First-principles data

* KAs in P2_12_12_1: r2SCAN+D3(BJ) calculated smallest valence-to-conduction band gap at the same k-point 1.034 eV
* AlTiTaO6 (100) in P4_2nm, d_slab = 6.9 Å: HSE06 calculated smallest valence-to-conduction band gap at the same k-point 4.257 eV
* Cd3ZnS3Te (010) in Cm, d_slab = 10.3 Å: HISS calculated smallest valence-to-conduction band gap at the same k-point 2.850 eV
* ZrSeHI in R3m, sheet, 2 layers: HSE12s calculated smallest valence-to-conduction band gap at the same k-point 1.013 eV
* CaPS3 in R-3, freestanding sheet, 2L: HSE06+D3 calculated smallest valence-to-conduction band gap at the same k-point 3.984 eV
* SnZnSeTe in P6_3mc, freestanding sheet, 2L: r2SCAN-L calculated smallest valence-to-conduction band gap at the same k-point 1.168 eV
* CsPbTlBr6 (11-20) in P312, d_slab = 7.5 Å: HSEsol+SOC calculated smallest valence-to-conduction band gap at the same k-point 2.830 eV
* BaAg2Te2 in Pnma, (010) surface, 9.2 Å film: HISS calculated smallest valence-to-conduction band gap at the same k-point 2.134 eV
* RaAgSF in P4/nmm: HISS+SOC calculated smallest valence-to-conduction band gap at the same k-point 2.667 eV
* vacancy-ordered double perovskite Rb2PdBr6 in Fm-3m: HISS calculated smallest valence-to-conduction band gap at the same k-point 2.063 eV
* RbSnCl3 (010) in Amm2, d_slab = 11.4 Å: HSE06 (remark: doubtful: the cells may differ in a second way, such as a distortion that only some of them made, so their differences needn't come from the stated change) calculated smallest valence-to-conduction band gap at the same k-point 3.151 eV
* YCuOSe in P4/nmm: HISS calculated smallest valence-to-conduction band gap at the same k-point 2.929 eV [experimental value: optical gap = 2.58 eV (tetragonal, powder, direct, diffuse reflection)]
* K2PdS2 (010) in Cmc2_1, d_slab = 11.5 Å: r2SCAN+SOC calculated smallest valence-to-conduction band gap at the same k-point 0.875 eV
* CaAg2SiSe4 (100) in I222, d_slab = 7.0 Å: PBEsol (remark: doubtful: the cells may differ in a second way, such as a distortion that only some of them made, so their differences needn't come from the stated change) calculated smallest valence-to-conduction band gap at the same k-point 1.358 eV
* PbSnO3 (11-20) in R-3, d_slab = 10.9 Å: HSE12s+SOC calculated smallest valence-to-conduction band gap at the same k-point 4.023 eV [experimental value: bulk PbSnO3 (Fd-3m): band gap = 2.8 eV (powder, UV-vis diffuse reflectance)]
* IrPS3Se in C2/m, freestanding sheet, 2L: HISS+SOC calculated smallest valence-to-conduction band gap at the same k-point 3.183 eV
* CaBi2F8, thin (100)-oriented layer, thickness ≈ 8 Å, indices referred to the ordered cell: HISS calculated smallest valence-to-conduction band gap at the same k-point 6.307 eV
* Ba2GaSnAs in P21/m, (010) surface, 9.2 Å film: HSE06 calculated smallest valence-to-conduction band gap at the same k-point 0.338 eV
* WTiO4 (100) in P2_12_12, d_slab = 9.3 Å: HSE06 calculated smallest valence-to-conduction band gap at the same k-point 1.026 eV
* Cd2HgSeTe2 (010) in Cm, d_slab = 9.0 Å: N12-SX calculated smallest valence-to-conduction band gap at the same k-point 1.798 eV
* ScGeBiTe4 in R3m, freestanding sheet, 1 ML: HSE03 calculated smallest valence-to-conduction band gap at the same k-point 1.190 eV
* LiCNS (010) in Pnma, d_slab = 7.3 Å: PBEsol+D3(BJ) (remark: doubtful: the cells may differ in a second way, such as a distortion that only some of them made, so their differences needn't come from the stated change) calculated smallest valence-to-conduction band gap at the same k-point 4.520 eV
* In2HfO5, thin (001)-oriented layer, film thickness ~11 Å, plane indexed on the ordered lattice, Ga replacing the outermost In atoms: N12-SX calculated smallest valence-to-conduction band gap at the same k-point 3.974 eV
* TiGeO4 (001) in P2_1/c, d_slab = 7.4 Å: PBEsol calculated smallest valence-to-conduction band gap at the same k-point 1.873 eV
* W4MoS7Se3 in Cm: HSE06+D3(BJ) (remark: doubtful: the k-points may have missed a band edge, or a crossing of bands) calculated smallest valence-to-conduction band gap at the same k-point 2.283 eV
* AgInTiS3, thin (010)-oriented layer, film thickness ~8 Å, plane indexed on the ordered lattice, Li replacing the outermost In atoms: HISS calculated smallest valence-to-conduction band gap at the same k-point 1.152 eV
* In4GaAs3Sb2 (010) in Cm, d_slab = 6.6 Å: PBEsol+D3(BJ) calculated smallest valence-to-conduction band gap at the same k-point 0.682 eV
* Cs2TeI4 (101) in I4/mmm, d_slab = 6.4 Å: r²SCAN calculated smallest valence-to-conduction band gap at the same k-point 2.050 eV
* Hg3Zn2Te5 in I-4m2: HSE06 calculated smallest valence-to-conduction band gap at the same k-point 0.648 eV
* Hf3Pt2Se10 in C2/m, freestanding sheet, 1 ML: vdW-DF-C09 calculated smallest valence-to-conduction band gap at the same k-point 0.804 eV
* Ge5S2Se2Te (11-20) in R3m, d_slab = 7.8 Å: HSE12+SOC calculated smallest valence-to-conduction band gap at the same k-point 1.626 eV
* ramsdellite TiO2 (100) in Pnma, d_slab = 4.7 Å: HSE06 calculated smallest valence-to-conduction band gap at the same k-point 4.899 eV [experimental value: bulk TiO2 (anatase, I41/amd): smallest direct gap = 3.98 eV (experiment quoted from earlier work)]